Computed values

PBE run on chalcopyrite-type zinc tin diphosphide, (110) face, film thickness 4.0 Å finished: calculated smallest direct gap = 1.447 eV; vs measured: ZnSnP2 (chalcopyrite, I-42d): band gap = 1.45 eV (300 K, direct, undoped)
PBEsol+D3(BJ) run on MgZnO2 in R-3m finished: calculated smallest direct gap = 3.155 eV; vs measured: MgZnO2 (alloy, P63mc): band gap = 4.5 eV (film)
HSE06 run on scheelite-type zirconium orthogermanate, (001) face, film thickness 5.3 Å finished: calculated smallest direct gap = 5.606 eV
HSE06@PBE run on Sb2Se3 in Pnma finished: calculated smallest direct gap = 1.258 eV; vs measured: smallest direct gap = 1.17 eV (orthorhombic, 298 K)